[r2SCAN+rVV10+SOC] C₁₀H₁₀Cl₄N₂Pt (C2/m), under an applied pressure of 6 GPa: volume = 9.6 Å³/atom; vs measured: C10H10Cl4N2Pt (C2/m) at ambient pressure: volume 11.74 Å³/atom (173 K, diffraction)
[PBEsol] AuSr₂Zn (P2₁/m): volume = 29.2 Å³/atom
[r²SCAN] Ag₂IrMn₃ (Pm): volume = 15.6 Å³/atom
[PBEsol] Cr4CoNiB4 (Pmmm), +2% biaxial strain in the (100) plane: volume = 8.8 Å³/atom
[MACE-MPA-0 (machine-learned potential)] ordered ZnGa₀.₅Al₀.₅ (Pmma): volume = 16.4 Å³/atom
[r2SCAN+rVV10] C₄H₈N₂S₂ (C2/c), under an applied pressure of 4 GPa: volume = 7.9 Å³/atom; vs measured: C4H8N2S2 (C2/c) at ambient pressure: volume 9.57 Å³/atom (273 K, diffraction)
[PBEsol] B1 yttrium monoselenide, ε_[001] = -0.8%, uniaxial: volume = 22.8 Å³/atom; vs measured: unstrained YSe (Fm-3m): volume 23.19 Å³/atom (diffraction)
[SOGGA] BiCaCu (Pnma): volume = 22.8 Å³/atom
[r2SCANh] Ag₂HfO₆S (Fm3̄m), under an applied pressure of 2.5 GPa: volume = 10.2 Å³/atom
[HSE06] Ge₂Nb₅Ru (P4̄m2): volume = 16.1 Å³/atom
[PBEsol] ordered Zr₀.₅Ti₀.₅Ta₆W (Fm3̄): volume = 17.9 Å³/atom
[WC] Ni₄PtRuSi₆ (Pmm2): volume = 12.2 Å³/atom
[TM] CaFeP₂Ru (I4̄m2): volume = 14.8 Å³/atom
[MACE-MPA-0 (machine-learned potential)] AlGaInPtSc₄ (R3m): volume = 19.9 Å³/atom
[HSE06] BiMoN₃ (Ama2), ε_[100] = +2%, uniaxial: volume = 15.5 Å³/atom
[SevenNet-0+D3(BJ) (machine-learned potential)] Ba₂BiO₉ScTi₂ (Cmmm): volume = 13.0 Å³/atom
[PBEsol] In3Al2PSb4 (C2), +3% biaxial strain in the (001) plane: volume = 30.9 Å³/atom
[r²SCAN] Nb16AgAu (C2/m): volume = 18.0 Å³/atom
[r²SCAN] BaCu₂O₂ (I4₁/amd), (001) in-plane biaxial strain of +3%: volume = 17.1 Å³/atom; vs measured: unstrained BaCu2O2 (I41/amd): volume 16.48 Å³/atom (diffraction)
[PBEsol] Ba2SrZr2PbO9 (P-3m1): volume = 14.7 Å³/atom
[SG4] ordered RbO₄I₀.₅Br₀.₅ (I4̄m2), under an applied pressure of 10 GPa: volume = 15.3 Å³/atom
[PBEsol] LiMnRu₂ (R3̄m), under an applied pressure of 3 GPa: volume = 11.7 Å³/atom
[OFR2] β-tin Si (I41/amd): volume = 15.3 Å³/atom; vs measured: Si (Fd-3m): volume 20.02 Å³/atom (300 K, diffraction)
[SevenNet-l3i5 (machine-learned potential)] Hf3GeO (Cmcm): volume = 16.5 Å³/atom
[r2SCAN+D3(BJ)] bismuth diselenide (C2/m): volume = 27.8 Å³/atom
[B3LYP] NaBaCdBi (F-43m): volume = 36.1 Å³/atom
[SevenNet-0+D3(BJ) (machine-learned potential)] C₄Se₆ (P2₁/c) (remark: doubtful: it relaxed to a cell whose proportions differ from the given one's by over 8%): volume = 20.3 Å³/atom
[BEEF-vdW] Ca2In (Cmc21): volume = 34.4 Å³/atom; vs measured: Ca2In (Pnma): volume 32.53 Å³/atom (diffraction)
[r²SCAN] CdKS₄SnTl (I222): volume = 25.9 Å³/atom
[rev-vdW-DF2] MoSe2 (P-6m2), at 0.5 GPa: volume = 22.1 Å³/atom
[r2SCAN+D3(BJ)] Pt5SSe4Te5 (P3m1), +1% biaxial strain in the (0001) plane: volume = 22.2 Å³/atom
[r²SCAN] CrTi3C2N2 (P-6m2): volume = 10.1 Å³/atom